Computed values

Crystal; Space group; System; Functional; Calculated energy band gap [eV]; measured
strontium disulfide; No. 140; -; r2SCAN; 1.70; SrS2 (C2/c): band gap = 2.47 eV (nanostructure, diffuse reflectance)
SnGeO2; No. 129; -; HSE06@PBE; 1.76; -
CaYAl8; Cmmm; -; r2SCAN; 0.00; -
Cd3Mg2S4Se; No. 160; -; r2SCAN; 1.45; -
α-Ga4GeO8; -; -; PBE0@PBE; 4.82; -
AgInCuSn; No. 6; P = 2 GPa; SCAN; 0.00; -
wurtzite cadmium(II) telluride; -; +1% biaxial strain parallel to (0001); HSE06@PBE; 1.26; CdTe (P63mc): band gap = 1.47 eV (film, UV-Vis absorption)
WMoS2Se2; No. 8; +1% (100) biaxial strain, out-of-plane dimension fixed; PBE+D3(BJ); 0.59; WMoS2Se2 (alloy, P63/mmc): optical gap = 1.74 eV (nanostructure, UV-Vis absorbance)